Computed values

HfNbMoS6 (space group R3) / HSE (remark: not the ground state; doubtful: it includes the strain energy of another functional's geometry) / ΔHf: -1.10 eV atom⁻¹
cubic GeNaNbO6Sr (space group F-43m) / MACE-MPA-0 (machine-learned potential) / isotropic aggregate VP: 7.838 km/s / transverse sound velocity vt of the polycrystalline aggregate: 4.570 km/s / Debye temperature (elastic): 659.4 K
orthorhombic FeLa2O4 (space group Fmmm) / r²SCAN / net spin moment: 0.52 μB/atom
rhombohedral Al3BGa2N6 (space group R3) / PET-OMat-S (machine-learned potential) / Hill shear modulus: 132.3 GPa / Hill Young's modulus EH: 324.7 GPa / elastic stiffness coefficient c11: 400.2 GPa / elastic stiffness coefficient c12: 125.3 GPa / elastic stiffness coefficient c13: 89.10 GPa / elastic stiffness coefficient c33: 382.2 GPa
Nb2P3 (space group C2/m) / PET-OMat-S (machine-learned potential) / lowest zone-centre optic mode frequency (negative when imaginary): 82.81 1/cm
monoclinic GeH4 (space group C2/c) / GW (G0W0 from HSE06) / absorption edge at α = 10 μm⁻¹: 5.218 eV / reflectivity at 589 nm: 10.22 % / 589 nm refractive index: 1.940 / imaginary refractive index (589 nm): 0.000 / 193 nm refractive index: 1.827 / imaginary refractive index (193 nm): 1.284
monoclinic In2Sc6SnZn6 (space group C2/m) / SevenNet-l3i5 (machine-learned potential) / Hill shear modulus: 27.21 GPa / Hill Young's modulus EH: 72.76 GPa / polycrystalline Poisson's ratio ν (Hill average): 0.337 / isotropic aggregate VP: 4.370 km/s / transverse sound velocity vt of the polycrystalline aggregate: 2.167 km/s / Debye temperature (elastic): 269.9 K
Mn5CuGe2 (space group Amm2), -3% uniaxial strain along [010] / r²SCAN / unit cell dimension a: 4.433 Å / b lattice parameter: 5.199 Å / c: 9.417 Å / D_calc: 7.399 g/cc / mean nearest-neighbour (NN) spacing: 2.592 Å / shortest bond length from Ge to its first coordination sphere: 2.600 Å
hexagonal Ni7Pt (space group P-6m2) / MACE-MPA-0 (machine-learned potential) / V/N: 11.6 Å³/atom
hexagonal Co3Mo3Nb (space group P-6m2), under uniaxial strain of -1.5% in the [11-20] direction / GGA-PBEsol / density of electronic states g(E) within roughly 0.2 eV on either side of the Fermi level: 0.965 states/eV per atom / E_strain: 3.186 meV atom⁻¹ / applied uniaxial stress (σ > 0 for tension): -5.507 GPa
tetragonal CaGe2IrMn (space group I-4m2) / r²SCAN / density of electronic states g(E) within roughly 0.2 eV on either side of the Fermi level: 0.358 states/eV per atom / spin polarization near EF: 13.42 % / highest spin magnetic moment among all atomic sites: 3.334 Bohr magnetons / orbital moment m_orb of the most strongly magnetic element: 0.044 Bohr magnetons
α-quartz SiO2 (space group P3221), +3% shear strain between [0001] and [11-20] / HSE / computed Eg^dir: 7.993 eV / hole effective mass (harmonic mean over directions): 2.767 m_0 / E_strain: 1.940 meV atom⁻¹ / τ: 1.602 GPa; vs experimental value: unstrained SiO2 (P42/mnm): optical gap = 8.75 eV (single crystal, 290 K, optical absorption threshold)
MgPd5Al4 (space group P4/mmm) / GGA-PBEsol / ΔHf: -0.88 eV atom⁻¹
trigonal Ca2F2Te (space group P-3m1), under biaxial strain of -1.5% in the (11-20) plane, other dimensions fixed / vdW-DF2 / me*: 0.49 m_0
trigonal N6SiW5 (space group P3m1) / GGA-PBEsol / computed band gap Eg: 0.00 eV
monoclinic ordered FeTe0.5Se0.5S (space group Pm), +1% equibiaxial strain in (100) / HSE (remark: doubtful) / computed band gap Eg: 0.45 eV
trigonal ordered InP0.5As0.5 (space group P-3m1), P-3m1-type order, 25% pairs of dissimilar atoms / HSE / computed band gap Eg: 0.00 eV
Ag2As2SeS5 (space group Cm), at 3 GPa / OFR2 / density of electronic states g(E) within roughly 0.2 eV on either side of the Fermi level: 0.418 states/eV per atom
CrPd4Au3 (space group I4/mmm), spins alternating (001) planes / GGA-PBEsol / net spin moment: 0.00 μB/atom
tetragonal CRuY2Zn (space group P4/mmm) / GGA-PBEsol / lowest zone-centre optic mode frequency (negative when imaginary): 46.54 1/cm
orthorhombic Co4Ir2MoNb (space group Cmmm) / BEEF-vdW / density of electronic states g(E) within roughly 0.2 eV on either side of the Fermi level: 0.737 states/eV per atom / spin polarization near EF: 12.04 % / highest spin magnetic moment among all atomic sites: 0.355 Bohr magnetons
AgF, sheet / SevenNet-l3i5 (machine-learned potential) / ΔHf: -0.97 eV atom⁻¹
B1 PuSb, +2.25% equibiaxial strain in (001) / r²SCAN / V/N: 33.0 Å³/atom; vs experimental value: unstrained PuSb (Fm-3m): volume = 30.15 Å³/atom (diffraction)
tetragonal CrPd3 (space group I4/mmm), at 7.5 gigapascals / PBEsol+DMFT / maximum long-time d-shell magnetic moment in the paramagnetic phase: 4.122 Bohr magnetons / max. d-shell μ_inst: 4.245 Bohr magnetons
tetragonal Cu2Sn2Y (space group P4/nmm) / HSE12s / V/N: 20.5 Å³/atom
rhombohedral Al3BN6Sc2 (space group R3), +2% equibiaxial strain in (0001) / r²SCAN / computed band gap Eg: 3.41 eV
rhombohedral Sb2Se2Te (space group R-3m), uniaxial [11-20] strain of +2%, laterally clamped / DD-RSH-CAM+SOC / computed band gap Eg: 0.51 eV
rhombohedral CrFrTe2 (space group R-3m), fixed FrCrSe2 cell / GGA-PBEsol / transverse sound velocity vt of the polycrystalline aggregate: 1.879 km/s / Debye temperature (elastic): 212.3 K / mean Fermi velocity ⟨vF⟩: 2.840 10⁵ m/s
PbZn4SSe4 (space group R3m) / MACE-MPA-0 (machine-learned potential) (remark: without LO-TO splitting) / highest phonon wavenumber at q = 0 (without LO–TO splitting): 217 1/cm
RbReF6 (space group Fm-3m) / r²SCAN / spin polarization near EF: 100 % / highest spin magnetic moment among all atomic sites: 1.686 Bohr magnetons
orthorhombic HfRh3Zr2 (space group Immm), -1% equibiaxial strain in (001) / r²SCAN / maximum distance from Hf to its first-shell neighbors: 2.705 Å / ε⊥ (normal to the (001) plane): 0.988 %
4H(b)-Se2Ta, -1.2% equibiaxial strain in (10-10) / TM / computed band gap Eg: 0.00 eV; vs experimental value: unstrained Se2Ta (phase not stated): band gap = 0 eV (a metal, no gap)